{"formula": "AlBNAs", "sg": "R3m", "xc": "CHGNet 0.3.0 (machine-learned potential)", "volume [Å^3/atom]": 13}
{"formula": "MgIn2GeO6", "sg": "P4/mmm", "xc": "MACE-MPA-0 (machine-learned potential)", "volume [Å^3/atom]": 11}
{"formula": "ordered ZnS0.5Se0.5", "sg": "P3m1, trigonal", "case": "-2.25% [0001] uniaxial strain", "xc": "Stillinger-Weber (force field)", "volume [Å^3/atom]": 21}
{"formula": "wurtzite cadmium monoxide", "xc": "DFT-PBEsol", "volume [Å^3/atom]": 16, "measured": "CdO (Fm-3m): volume 12.95 Å³/atom (diffraction)"}
{"formula": "Pb3Ge2Te5", "sg": "R-3m", "case": "-2% biaxial strain in the (10-10) plane", "xc": "PET-OMat-S (machine-learned potential)", "volume [Å^3/atom]": 31}
{"formula": "TiNbVN3", "sg": "Imm2, orthorhombic", "xc": "PET-OMat-S (machine-learned potential)", "volume [Å^3/atom]": 10}
{"formula": "Pb2FeH6", "sg": "Fm-3m", "xc": "DFT-PBE", "volume [Å^3/atom]": 11}
{"formula": "WVN2", "sg": "P63/mmc, hexagonal", "case": "+3.6% [11-20] uniaxial strain", "xc": "MACE-MPA-0 (machine-learned potential)", "volume [Å^3/atom]": 10}
{"formula": "Cu5In4Sn", "sg": "Cm, monoclinic", "xc": "DFT-PBEsol", "volume [Å^3/atom]": 18}
{"formula": "GaInPSb", "sg": "R3m, rhombohedral", "case": "+1.6% [0001] uniaxial strain", "xc": "PET-MAD-S 1.6 (machine-learned potential)", "volume [Å^3/atom]": 27}
{"formula": "MnFe2Ni9", "sg": "P-3m1", "case": "+1.5% uniaxial strain along [11-20]", "xc": "MEAM (force field)", "volume [Å^3/atom]": 11}
{"formula": "B1 indium mononitride", "case": "starting from the Cmcm structure", "xc": "PET-OMAD-S (machine-learned potential)", "volume [Å^3/atom]": 13, "measured": "InN (P63mc): volume 15.39 Å³/atom (diffraction)"}